## Co₃NiCu₃ [Imm2]
BEEF-vdW results
net spin moment: 0.8 μB per atom

## ordered Hf₀.₅Zr₀.₅As₀.₅P₀.₅ [P3̄m1], Ta atom occupying a Hf lattice site, substitution level 1/8
r²SCAN results
density of electronic states g(E) within roughly 0.4 eV on either side of the Fermi level: 0.267 states/eV per atom

## NpB2 [P6/mmm], neutral B vacancy, 24-atom cell
r²SCAN results
density of electronic states g(E) within roughly 0.4 eV on either side of the Fermi level: 0.738 states/eV per atom
total magnetization of the cell: 0.000 μB
maximum local spin moment: 3.093 μB

## Hf₃Zn₃N [Fd3̄m], In atom occupying a Hf lattice site, substitution level 1/12
r²SCAN results
lattice parameter along the a axis: 11.98 Å
avg. dopant–NN distance (2 neighbors): 2.459 Å
ΔV_atom/V_atom: 0.871 %

## MnPt₆Ni₅ [P2/m], (001) facet, 6.5 Å slab
PBEsol+SOC results
electron work function: 5.4 eV

## AlNbO₄ (aluminum orthoniobate) [P2/c], (001) facet, 4.9 Å slab
MACE-MPA-0+D3(BJ) (machine-learned potential) results
surface energy per unit area: 1.3 J/m^2

## MgHfPtPd [F4̄3m], (110) facet, 9.1 Å slab
HSE06 results
remark: doubtful
density of electronic states g(E) within roughly 0.2 eV on either side of the Fermi level: 0.517 states/eV per atom

## Nb₂Ru [I4/mmm], (001) facet, 4.8 Å slab
r²SCAN results
surface energy per unit area: 3.1 J/m^2

## orthorhombic SiSe2 [Ibam], Ir substituting for Si, 1 in 12
r2SCAN+D3(BJ) results
total magnetization of the cell: 1 μB
maximum local spin moment: 0.433 μB

## Mg4SnSiO8 [C2/m], neutral O vacancy (next to 3 Mg and 1 Sn), 28-atom cell, from the pure elements
GGA-PBEsol results
formation energy E_f: 4.4 eV

## HgZn4SeS3Te [Pm]
GGA-PBEsol results
cell volume per atom: 23 Å^3/atom

## CaAuIn₂ [Cmcm], (001) facet, 11.3 Å slab
HSE06 results
calculated Eg: 0.0 eV
measured: bulk CaAuIn2 (Cmcm): band gap 0 eV (metallic, no gap)

## ordered Mg₀.₆Hg₀.₄Se₀.₁S₀.₁Te₀.₈ [Pm]
HSE06 results
heat of formation: -0.8 eV per atom

## MoSi₇C₈ [P3m1], B atom occupying a C lattice site (site 2 of 8), B doping level: 12.5%
PBEsol+DMFT results
maximum PM-phase persistent d-shell moment: 0.116 μB
highest instantaneous on-site magnetic moment of the d electrons: 1.737 μB

## RuRh2Pt [I4/mmm], (100) surface, 7.6 Å film
optB86b-vdW results
density of electronic states g(E) within roughly 0.2 eV on either side of the Fermi level: 1.726 states/eV per atom

## InAs (indium monoarsenide) [P4₂/mnm], (001) facet, 4.3 Å slab
GGA-PBEsol results
calculated Eg: 1.7 eV
measured: bulk InAs (zinc blende, F-43m): band gap 0.36 eV

## SmSeO₃Cl [Pnma], Y atom occupying a Sm lattice site, substitution level 1/4
HSEsol results
calculated gap between the highest occupied and lowest unoccupied levels: 3.736 eV
total magnetization of the cell: 15 μB
maximum local spin moment: 4.877 μB

## NbCr [Pm3̄m]
r²SCAN results
density of electronic states g(E) within roughly 0.2 eV on either side of the Fermi level: 0.842 states/eV per atom
mean magnitude of the group velocity on the Fermi surface: 5.585 10⁵ m/s

## MgAg₂Cu [Fmmm]
r²SCAN results
lattice parameter along the a axis: 5.724 Å
b: 5.753 Å
lattice parameter c: 7.760 Å
calculated density: 7.891 g/cc
average nearest-neighbor distance: 2.807 Å
mean bond length at the Ag site for 12-fold coordination: 2.828 Å

## TiRh3 [P63/mmc], Au substituting for Rh, 1 in 18
r²SCAN results
lattice parameter along the a axis: 5.478 Å
lattice parameter c: 4.355 Å
avg. dopant–NN distance (12 neighbors): 2.754 Å
ΔV_atom/V_atom: 1.009 %

## MnAg₃S₄ [I4̄2m], (100) facet, 5.6 Å slab
HSE12s results
remark: doubtful: this k-mesh is coarse for a metal
E_vac − E_VBM: 6.0 eV

## Co₂PdSi₂ [P4/mbm], (100) facet, 6.6 Å slab
HSE06 results
net spin moment: 0.5 μB per atom

## Ag₂Al [Cm]
mBEEF results
density of electronic states g(E) within roughly 0.2 eV on either side of the Fermi level: 0.248 states/eV per atom

## ZrNiGa [P-62m], (10-10) surface, 17.7 Å film
HSE06 results
calculated Eg: 0.0 eV